Calculated properties

Ni5 Te8 in C2/m
functional: LDA
calculated bandgap energy: 0.00 eV

Ba1 N8 Si6 in Imm2, +5.4% shear strain between [001] and [010]
functional: MACE-MPA-0 (machine-learned potential)
energy relative to the unstrained structure: 8.245 meV/atom
shear stress component: 3.978 GPa

alpha-LiFeO2-type lithium indate, +1.5% biaxial strain in the (001) plane
functional: r²SCAN+rVV10
average electron effective mass: 0.31 m₀

Hf1 La1 Li1 O6 Ti1 in F-43m, at 5 GPa
functional: HSE06
calculated Eg^dir: 3.936 eV

Pb1 S2 Zn1 in P4/mmm
functional: PET-OMat-S (machine-learned potential)
lowest zone-center optical phonon frequency (negative if imaginary): -142.1 1/cm

In1 Pb1 Sr1 in Pnma
functional: WC
remark: doubtful: it includes the strain energy of another functional's geometry
formation enthalpy: -0.47 eV per atom

Ge2 Ta1 Ti1 in Pmm2
functional: PBEsol
lattice constant a: 2.959 Å
lattice parameter b: 4.210 Å
lattice parameter c: 5.158 Å
crystallographic density Dx: 9.668 g/cc
average distance from each atom to its closest neighbor: 2.706 Å
shortest center-to-vertex distance in the Ta coordination polyhedron: 2.726 Å

Co5 Fe1 in Cm
functional: PBEsol
total magnetic moment per atom: 1.69 μ_B/atom

N5 V2 Zr3 in R-3m, at 15 GPa
functional: PBEsol
cell volume per atom: 10.0 Å3/atom

lanthanum aluminium oxide (LaAlO3) in I4/mcm
functional: GW (G0W0 from PBE)
calculated bandgap energy: 4.83 eV
measured: LaAlO3 (R-3c): band gap = 5.6 eV (single crystal, optical measurement)

KVOSe in Pmm2
functional: LDA
total magnetic moment per atom: 0.50 μ_B/atom

Mg1 Pb1 S3 Zn1 in P3m1
functional: PET-MAD-S 1.6 (machine-learned potential)
lowest zone-center optical phonon frequency (negative if imaginary): 60.91 1/cm

ordered H2Mg0.5Zn0.5O2 in C2/m, +1.5% uniaxial strain along [010]
functional: PET-OMat-S+D3(BJ) (machine-learned potential)
remark: without LO-TO splitting
highest-frequency Γ mode without LO–TO splitting: 3742 1/cm

ordered PtGe0.5Si0.5 in Pmn21, -1.5% biaxial strain in the (001) plane
functional: PBE
cell volume per atom: 15.9 Å3/atom

cadmium aluminum oxide (CdAl2O4) in Fd-3m, on the lattice of ZnAl2O4
functional: LDA
remark: doubtful
hole effective mass mh* harmonically averaged over directions: 0.756 m₀

ordered Ge0.75Sn0.25 in P-4m2
functional: PBEsol
B0: 59 GPa

ordered PtGe0.25Si0.75 in R3m
functional: PET-OMat-S (machine-learned potential)
remark: without LO-TO splitting
highest-frequency Γ mode without LO–TO splitting: 306 1/cm

AlBN2 in P3m1
functional: PBEsol
calculated Eg^dir: 4.874 eV

N2 Sr2 Zn1 in I4/mmm, -1% biaxial strain in the (001) plane
functional: HSE06@PBE
calculated Eg^dir: 1.742 eV

Tm1 Zn1 in Pm-3m
functional: LDA
lattice constant a: 3.442 Å
crystallographic density Dx: 9.543 g/cc
average distance from each atom to its closest neighbor: 2.981 Å
measured: a = 3.516 Å (CsCl type, 298 K)

β-Sn3N4 in P63/m
functional: PET-OMat-S (machine-learned potential)
elastic stiffness c44: 20.20 GPa

AuAg2Cu3 in Fmm2
functional: PBEsol
cell volume per atom: 15.3 Å3/atom

B2 Fe3 Mn1 in Fmm2
functional: PBE
remark: doubtful: it includes the strain energy of another functional's geometry
formation enthalpy: -0.26 eV per atom

Si6 Sn5 in C2/c, at 2 GPa
functional: PET-OMat-S (machine-learned potential)
cell volume per atom: 21.6 Å3/atom